Sn3S5Se in P3m1, -2.25% biaxial strain in the (0001) plane, other dimensions held | PBE+D3(BJ) | theoretical Eg: 0.58 eV
In2YN3 in Immm, no. 71, ε_biax = -0.8% in the (001) plane | DFT (PBE) | theoretical Eg: 0.37 eV
MoSeTe, sheet | HSE06 hybrid DFT | theoretical Eg: 1.62 eV
beta-TaNO in P21/c, +1.6% biaxial strain in the (010) plane | HSE06@PBE | theoretical Eg: 3.21 eV [experimental value: unstrained TaNO (P21/c): band gap = 2.37 eV (powder, optical)]
ordered Sn0.4Ge0.6 in Cm, no. 8, ε_biax = +1.5% in the (001) plane | DFT (PBEsol) | theoretical Eg: 0.00 eV
ZrPtS4 in P2/m, +1.6% biaxial strain in the (100) plane | HSE06 hybrid DFT | theoretical Eg: 1.19 eV
FeW in Cmmm, no. 65, ε_biax = -1.2% in the (001) plane | r2SCAN meta-GGA | theoretical Eg: 0.00 eV
Li6SiMoO8 in Pm, no. 6 | PBE0@PBE | theoretical Eg: 5.39 eV
SnPbSSe in P4/mmm, no. 123 | DFT (PBEsol) | theoretical Eg: 0.00 eV
GeSi2O6 in C2, no. 5, +1.6% [001] uniaxial strain | PBE0 | theoretical Eg: 7.24 eV
AlB2N3 in Cmc21 | r2SCAN meta-GGA | theoretical Eg: 4.98 eV
InAlAsBi in Pmm2, no. 25, in the unit cell of InAlAsSb | DFT (PBE) | theoretical Eg: 0.00 eV